rVV10 run on WSeTe (space group Cm) finished: theoretical lowest direct bandgap = 0.877 eV
GGA-PBEsol run on CuHg3 (space group Fm-3m) finished: formation energy from the elements = 0.22 eV atom⁻¹
GW (G0W0 from PBE) run on wolframite-type ScNbO4 finished: theoretical energy gap = 5.21 eV [measured: optical gap = 4.8 eV (from a fit with excitons, not a Tauc plot, at room temperature, by diffuse reflectance, on a powder)]
GGA-PBEsol run on VPtSi (space group F-43m) finished: magnetization M = 0.33 μ_B/atom
GW (G0W0 from PBE) run on MgGeN2 (space group P3m1), +1% biaxial strain in the (0001) plane, other dimensions held finished: theoretical lowest direct bandgap = 1.097 eV [measured: MgGeN2 (Pna21): band gap = 4.28 eV (film, optical transmittance)]
GGA-PBE run on NbWO4 (space group Cmmm), +1.2% biaxial strain in the (001) plane finished: volume = 11.8 A^3/atom
DFT-LDA run on Hf3Ni2Si3 (space group Cmcm), under biaxial strain of +1.5% in the (001) plane finished: unit-cell parameter a = 3.840 Å, lattice parameter b = 9.818 Å, lattice constant c = 12.61 Å, theoretical density = 10.30 g/cm³, avg. NN distance r_NN = 2.432 Å, min. Si–1NN distance = 2.267 Å [measured: Hf3Ni2Si3 (Cmcm): a = 3.831, b = 9.862, c = 13.003 Å (diffraction, on the paper's own axes); unstrained Hf3Ni2Si3 (orthorhombic, Cmcm): density = 9.97 g/cm³ (X-ray density, X-ray diffraction)]
GGA-PBE run on CoPdNi (space group I4mm) finished: volume = 12.5 A^3/atom
HSE06@PBE run on InAl2P3 (space group Imm2) finished: theoretical energy gap = 2.23 eV
PBE+U run on CaCo2B2O7 (space group R3c) finished: unit-cell parameter a = 4.982 Å, lattice constant c = 47.63 Å
PET-OMAD-S+D3(BJ) (machine-learned potential) run on InGa7Se4S4 (space group Cm), -1% [010] uniaxial strain finished: strain-induced change in total energy = 0.627 meV per atom, uniaxial stress σ (positive in tension) = -0.935 GPa
SevenNet-l3i5 (machine-learned potential) run on Sn5Ge4Pb (space group R3m) finished: volume = 31.5 A^3/atom